Calculated properties

1. Ca4GdO(BO3)3 (Cm, no. 8): r2SCAN+D4 isotropic shear modulus 43.7 GPa, isotropic Young's modulus 116 GPa, isotropic Poisson's ratio 0.324, elastic constant C11 177 GPa, elastic constant C12 71.0 GPa, elastic constant C13 87.1 GPa
2. orthorhombic CaZrO3 (Pnma): PBE+D3 isotropic shear modulus 89.1 GPa, isotropic Young's modulus 224 GPa, isotropic Poisson's ratio 0.260, elastic constant C11 298 GPa, elastic constant C12 87.1 GPa, elastic constant C13 114 GPa; vs measured: Young's modulus = 180 GPa (ceramic)
3. CsSCN (Pnma, no. 62): MS2 isotropic shear modulus 4.20 GPa, isotropic Young's modulus 11.3 GPa, isotropic Poisson's ratio 0.345, elastic constant C11 18.6 GPa, elastic constant C12 6.1 GPa, elastic constant C13 12.9 GPa
4. Co3O4 (Fd-3m): r2SCAN+rVV10 isotropic shear modulus 88.1 GPa, isotropic Young's modulus 235 GPa, isotropic Poisson's ratio 0.334, elastic constant C11 322 GPa, elastic constant C12 193 GPa, elastic constant C13 193 GPa; vs measured: shear modulus = 83.7 GPa (polycrystal, 295 K, resonant ultrasound spectroscopy), Young's modulus = 219 GPa (polycrystal, 295 K, resonant ultrasound spectroscopy), Poisson's ratio = 0.308 (polycrystal, 295 K, resonant ultrasound spectroscopy)